First-principles data

Crystal  Symmetry  System  Method  Remark  Result  expt.
β-Si3N4  P63/m  -3% uniaxial strain along [1-100]  DFT-PBE  -  hole mass (harmonic mean over directions) 1.016 m_e; energy relative to the unstrained cell 9.221 meV/atom; uniaxial stress, positive in tension -9.030 GPa  -
Lu2 O6 Ti1 Y1  R32  -  DFT (LDA)  doubtful: it includes the strain energy of another functional's geometry  formation energy -3.4 eV per atom  -
C54 TiSi₂  -  under 4.5 GPa pressure  LAK  -  volume 14 Å³ per atom  TiSi2 (Fddd) at ambient pressure: volume 14.14 Å³/atom (diffraction)
La1 O8 Sb3  Cm  with the lattice vectors of LaBi₃O₈  DFT (LDA)  -  computed band gap 1.0 eV  -
ZrNb4CrN6  P3m1  -  PET-OMat-S (machine-learned potential)  -  volume 11 Å³ per atom  -
Ge1 N4 Si2  P2₁/m  +4.5% [010]/[100] shear strain  PET-OMat-S (machine-learned potential)  -  energy relative to the unstrained cell 5.881 meV/atom; shear stress 3.765 GPa  -
ZrPtSe4  P-3m1  -  GFN1-xTB (tight binding)  doubtful: it relaxed to a cell whose proportions differ from the given one's by over 8%  volume 21 Å³ per atom  -
F5 Mn1 Rb3  P4/mbm  -  PBE+U  -  formation energy -2.8 eV per atom  -
O3 Pb1 Zr1  Amm2  -  vdW-DF  -  mean electron effective mass 0.37 electron masses  -
B2 La1 Rh3  P6/mmm  -  DFT-r2SCAN  -  density of states within about 0.2 eV of the Fermi level 0.498 states/eV per atom  -
Sn7Ge3Si2  P3m1  -  DFT-PBE  -  lattice constant a 4.414 Å; lattice constant c 21.65 Å; density 5.023 g/cm³; mean distance to the nearest neighbour 2.632 Å; shortest distance from Ge to its first shell of neighbours 2.500 Å; longest distance from Ge to its first shell of neighbours 2.698 Å  -
Mo6 Ta1 Ti1  P4/mmm  -  DFT-PBEsol  -  density of states within about 0.2 eV of the Fermi level 0.583 states/eV per atom  -
Cs1 F13 Sb4  I4̄  -  DFT-PBEsol  doubtful  lattice constant a 9.546 Å  -
spinel MgAl₂S₄  -  -  WC  -  mean electron effective mass 0.39 electron masses  -
NiAg  R-3m  at 1.5 GPa  AM05  doubtful  density of states within about 0.2 eV of the Fermi level 0.977 states/eV per atom; spin polarisation near the Fermi level -47.03 %  -
2H-SnS2  P-3m1  -  PBE+D3(BJ)  -  volume 23 Å³ per atom  -